Computed values

According to HSE, the V$_\text{K}$[0] defect in potassium chloride (supercell of 32 atoms) (remark: doubtful: the run may have ended in a false, metastable or unconverged electronic or spin state) has a calculated largest energy gap near the Fermi level of 4.474 eV. Experiment gives undoped KCl (Fm-3m) a band gap of 8.5 eV.
According to DSH, the Te$_\text{S}$ defect (next to 3 Cu and 1 Si) in orthorhombic Cu$_2$SiS$_3$ (Cmc2$_1$) (1/18 substitution) has a calculated largest energy gap near the Fermi level of 2.663 eV and a calculated energy gap between occupied and unoccupied states of 2.663 eV. Experimentally, undoped Cu2SiS3 (Cc) has a band gap of 2.56 eV (powder).
At the HSE level, Lu2Te3 (Fddd) shows a calculated largest energy gap near the Fermi level of 1.234 eV and a calculated energy gap between occupied and unoccupied states of 1.234 eV.
According to HSE, ZnAs2 (P21/c) has a calculated largest energy gap near the Fermi level of 0.964 eV and a calculated energy gap between occupied and unoccupied states of 0.964 eV. Experimentally, it has a band gap of 0.9 eV (298 K).
According to HSE, the Au$_\text{Ga}$ defect in gallium nitride (5.56% Au substitution) has a calculated largest energy gap near the Fermi level of 1.177 eV, a calculated energy gap between occupied and unoccupied states of 0.000 eV, a cell spin magnetic moment of 2 Bohr magnetons and a highest spin moment of any atom of 0.543 Bohr magnetons. Measurements on undoped GaN (wurtzite, P63mc) find a band gap of 3.4 eV (optical).
According to HSE, the Y$_\text{In}$ defect in TlSe-type In$_{0.5}$Ga$_{0.5}$Te (1/8 substitution) has a calculated largest energy gap near the Fermi level of 0.283 eV and a calculated energy gap between occupied and unoccupied states of 0.000 eV.
At the DD-r2SCANH level, dugganite-type Pb$_3$Mn$_3$P$_2$TeO$_{14}$ (remark: not the ground state) shows a calculated largest energy gap near the Fermi level of 4.493 eV, a calculated energy gap between occupied and unoccupied states of 4.493 eV and a highest spin moment of any atom of 4.327 Bohr magnetons.
At the GGA-PBEsol level, the V$_\text{In}$[0] defect (site 2 of 3) in monoclinic CsIn$_5$S$_8$ (C2/m) (supercell of 28 atoms) shows a calculated largest energy gap near the Fermi level of 0.606 eV and a calculated energy gap between occupied and unoccupied states of 0.000 eV.
At the HSE level, P substituting for S (4-fold site) in MgMnBi2S4Br2 (C2/m) (1 in 12) (remark: not the ground state) shows a calculated largest energy gap near the Fermi level of 1.071 eV, a calculated energy gap between occupied and unoccupied states of 0.617 eV, a cell spin magnetic moment of 14 Bohr magnetons and a highest spin moment of any atom of 4.507 Bohr magnetons.
According to DD-RSH-CAM, the Ni$_\text{B}$ defect in tetragonal Cu$_2$AlBSe$_4$ (I$\bar{4}$) (1/4 substitution) (remark: doubtful: the moment doesn't fit the electron count, so bands are partly filled on this k-mesh) has a calculated largest energy gap near the Fermi level of 2.126 eV, a calculated energy gap between occupied and unoccupied states of 0.000 eV, a cell spin magnetic moment of 1.497 Bohr magnetons and a highest spin moment of any atom of 1.731 Bohr magnetons.
At the DSH level, triclinic IrGeSe (P$\bar{1}$) shows a calculated largest energy gap near the Fermi level of 1.325 eV and a calculated energy gap between occupied and unoccupied states of 1.325 eV.
According to r2SCAN+D3(BJ), Te substituting for As in Rb2NaAs (P63/mmc) (1 in 8) has a calculated largest energy gap near the Fermi level of 0.433 eV and a calculated energy gap between occupied and unoccupied states of 0.000 eV.
At the HISS level, As substituting for Te in Ga2Se2Te (I41md) (1 in 6) shows a calculated largest energy gap near the Fermi level of 1.603 eV, a calculated energy gap between occupied and unoccupied states of 1.603 eV, a cell spin magnetic moment of 1 Bohr magnetons and a highest spin moment of any atom of 0.468 Bohr magnetons.
According to vdW-DF2, monoclinic SnGe$_3$SeTe$_3$ (Cm) has a calculated largest energy gap near the Fermi level of 0.354 eV and a calculated energy gap between occupied and unoccupied states of 0.354 eV.
At the HISS level, rhombohedral ordered In$_{0.25}$Al$_{0.75}$P (R3m) shows a calculated largest energy gap near the Fermi level of 2.125 eV and a calculated energy gap between occupied and unoccupied states of 2.125 eV.
At the HSE level, SnZnO2 (P-1) shows a calculated largest energy gap near the Fermi level of 2.494 eV and a calculated energy gap between occupied and unoccupied states of 2.494 eV.
At the HSE level, the Te$_\text{P}$ defect (site 3 of 3) in tetragonal Al$_3$NP$_2$ (P$\bar{4}$m2) (1/16 substitution) shows a calculated largest energy gap near the Fermi level of 0.632 eV and a calculated energy gap between occupied and unoccupied states of 0.000 eV.
According to HSE, orthorhombic SrV$_2$O$_5$ (Pmmn) (remark: doubtful) has a calculated largest energy gap near the Fermi level of 3.364 eV.
At the mBJ level, the N$_\text{O}$ defect in layered lithium chromium oxide (1/14 substitution) (remark: not the ground state; doubtful) shows a calculated largest energy gap near the Fermi level of 2.070 eV.
At the HSE level, Bi substituting for Ta in NaBa3TaO6 (R-3c) (1 in 4) shows a calculated largest energy gap near the Fermi level of 4.101 eV and a calculated energy gap between occupied and unoccupied states of 4.101 eV.
At the GW (G0W0@r2SCAN) level, K3CuC4N4 (R3c) shows a calculated largest energy gap near the Fermi level of 6.525 eV and a calculated energy gap between occupied and unoccupied states of 6.525 eV.
At the r2SCAN+rVV10 level, monoclinic BaZrGeO$_5$ (C2/c) shows a calculated largest energy gap near the Fermi level of 4.214 eV and a calculated energy gap between occupied and unoccupied states of 4.214 eV.
According to HSE, the Zn$_\text{Ga}$ defect (site 2 of 2) in triclinic In$_2$Ga$_2$P$_3$Sb (P1) (1/8 substitution) has a calculated largest energy gap near the Fermi level of 0.214 eV and a calculated energy gap between occupied and unoccupied states of 0.000 eV.
According to rVV10, the Sb$_\text{Se}$ defect (next to 4 Hg) in tetragonal ordered Mg$_{0.6}$Hg$_{0.4}$Se (I$\bar{4}$m2) (1/25 substitution) has a calculated largest energy gap near the Fermi level of 0.306 eV and a calculated energy gap between occupied and unoccupied states of 0.000 eV.
According to DD-RSH-CAM, the Rh$_\text{Fe}$ defect in trigonal K$_3$NaFe$_2$O$_8$ (P$\bar{3}$m1) (1/6 substitution) (remark: doubtful: the run may have ended in a false, metastable or unconverged electronic or spin state) has a calculated largest energy gap near the Fermi level of 2.160 eV, a calculated energy gap between occupied and unoccupied states of 0.000 eV and a cell spin magnetic moment of 11 Bohr magnetons.
According to HSE, In2GaAl3As6 (P31m) has a calculated largest energy gap near the Fermi level of 1.714 eV and a calculated energy gap between occupied and unoccupied states of 1.714 eV.
According to SCAN0, triclinic In$_5$Al$_2$P$_7$ (P1) has a calculated largest energy gap near the Fermi level of 3.091 eV and a calculated energy gap between occupied and unoccupied states of 3.091 eV.
At the GGA-PBEsol level, Pb substituting for P (site 2 of 2) in CdP2 (Pna21) (1 in 16) shows a calculated largest energy gap near the Fermi level of 0.502 eV and a calculated energy gap between occupied and unoccupied states of 0.000 eV. Experimentally, undoped CdP2 (phase not stated) has a band gap of 2.02 eV.
According to r²SCAN, the Te$_\text{Se}$ defect (site 1 of 4) in monoclinic Pb$_7$S$_3$Se$_4$ (Cm) (1/12 substitution) has a calculated largest energy gap near the Fermi level of 0.666 eV and a calculated energy gap between occupied and unoccupied states of 0.666 eV.
According to HSE, Zn₃AsBr₂I (Pm, #6) has a calculated largest energy gap near the Fermi level of 2.350 eV and a calculated energy gap between occupied and unoccupied states of 2.350 eV.
At the mBJ level, M'-type yttrium tantalate shows a calculated largest energy gap near the Fermi level of 5.342 eV and a calculated energy gap between occupied and unoccupied states of 5.342 eV. Measurements on it find a band gap of 5.1 eV (powder, absorption edge and luminescence excitation).
At the r²SCAN level, the Sn$_\text{Ge}$ defect in rutile germanium dioxide (P4$_2$/mnm) (1/16 substitution) shows a calculated largest energy gap near the Fermi level of 2.396 eV and a calculated energy gap between occupied and unoccupied states of 2.396 eV. Experiment gives undoped GeO2 (rutile, P42/mnm) an optical gap of 5.35 eV (direct-allowed transition).